{"formula": "europium(II) carbonate", "sg": "Pmmn", "xc": "r²SCAN+rVV10", "formation energy [eV per atom]": -2.37}
{"formula": "potassium hexafluorophosphate", "sg": "R-3m", "xc": "GGA-PBE", "formation energy [eV per atom]": -2.77, "observed": "KPF6 (phase not stated): formation enthalpy -2337 kJ/mol"}
{"formula": "BrIrSe", "sg": "P6_3mc", "xc": "r²SCAN+rVV10", "formation energy [eV per atom]": -0.33}
{"formula": "Sc2O3", "sg": "C2/c", "xc": "GGA-PBE", "formation energy [eV per atom]": -3.42, "observed": "Sc2O3 (Ia-3): formation enthalpy -455.6 kcal/mol (298 K)"}
{"formula": "ZrRhP", "sg": "F-43m", "xc": "r²SCAN", "formation energy [eV per atom]": -1.18}
{"formula": "H6Li2MnO6", "sg": "P31c", "xc": "r²SCAN", "formation energy [eV per atom]": -1.46}
{"formula": "NaTaO3", "sg": "Fddd", "xc": "r²SCAN", "formation energy [eV per atom]": -2.81, "observed": "NaTaO3 (orthorhombic perovskite, Pnma): formation enthalpy -1378 kJ/mol (powder, 298 K, oxide melt solution calorimetry with thermochemical cycle)"}
{"formula": "KCuAu4S3", "sg": "Ibam", "xc": "r²SCAN+rVV10", "formation energy [eV per atom]": -0.28}
{"formula": "Co2Fe5P", "sg": "Cmcm", "xc": "r²SCAN", "formation energy [eV per atom]": -0.14}
{"formula": "AsNiSm", "sg": "P6_3/mmc", "xc": "GGA-PBE", "formation energy [eV per atom]": -1.05}
{"formula": "GeLiNiSc", "sg": "F-43m", "xc": "GGA-PBE", "formation energy [eV per atom]": -0.63}
{"formula": "Ga4Ti3", "sg": "I4/mmm", "xc": "r²SCAN", "formation energy [eV per atom]": -0.46}
{"formula": "As3Ni2Sn3", "sg": "R-3", "case": "no spin", "xc": "r²SCAN", "formation energy [eV per atom]": -0.15}
{"formula": "Y4Zr3O12", "sg": "P1", "xc": "r²SCAN", "formation energy [eV per atom]": -3.81}
{"formula": "ILa2Os2", "sg": "P6_3/mmc", "xc": "r²SCAN+rVV10", "formation energy [eV per atom]": -0.67}
{"formula": "lithium hydroxide", "sg": "P1", "xc": "r²SCAN+rVV10", "formation energy [eV per atom]": -1.63, "observed": "LiOH (P4/nmm): formation enthalpy -487.5 kJ/mol, or -1.684 eV/atom (298 K, reaction-solution calorimetry)"}